| Formula | Symmetry | Method | Remark | Result | experiment |
|---|---|---|---|---|---|
| TiNb16Cu | P-31m | r2SCAN | the magnetic order is undecided | magnetization M 0.06 μB per atom | - |
| tetragonal LaAuAl3 | I4mm | PBEsol | - | electrical resistivity at 300 K 14.5 μΩ·cm | - |
| HfTiOs2 | Fm-3m | r2SCAN | - | formation energy from the elements -0.74 eV atom⁻¹ | - |
| rhombohedral Li3ZnSi2 | R3m | r2SCAN | - | theoretical E_g 0.00 eV | - |
| tetragonal Rb2Ca2SbAs | P4mm | r²SCAN+rVV10 | - | cell volume per atom 37.3 Å3/atom | - |
| rhombohedral KPt2S3 | R-3m | r²SCAN+rVV10 | - | mass per unit volume 6.46 g cm⁻³; energy above the convex hull of competing phases -33 meV per atom; atomization energy per atom 4.51 eV atom⁻¹ | KPt2S3 (phase not stated): density = 6.44 g/cm³ (288 K) |
| trigonal RbZr3C2O2 | P3m1 | r2SCAN | - | minimum eigenvalue of the electron-phonon resistivity tensor ρ_e-ph at 300 K 14.93 μΩ·cm; ratio of the largest to the smallest principal resistivity 1400.77; r2SCAN electron-phonon resistivity at 77 K in the Ziman approximation 1.44 μΩ·cm; r2SCAN phonon-limited TCR at 300 K 0.48 % per K; Drude mean free time of electrons at 300 K from the r2SCAN functional 15.9 fs; r2SCAN plasma frequency 3.71 eV | - |
| trigonal ZrP2O6F2 | P-3m1 | derived from perturbation theory for the dielectric response (r²SCAN) | - | refractive index for light polarised along the slowest principal axis 1.69; largest principal Born effective charge of Zr 6.15 e | - |
| tetragonal NaGaS2 | I-42d | PBEsol | - | magnetization M 0.00 μB per atom | - |
| hexagonal Lu3BeB5 | P-62m | r2SCAN | - | formation energy from the elements -0.61 eV atom⁻¹ | - |
| NaYS2 | R-3m | DD-r²SCANH with spin-orbit coupling | - | lowest direct band-to-band transition energy minus band gap in DD-r2SCANH 0.92 eV | - |
| rhombohedral indium monosulfide | R3m | r²SCAN+rVV10 | - | cell volume per atom 26.3 Å3/atom | InS (Pnnm): volume = 23.29 Å³/atom (diffraction) |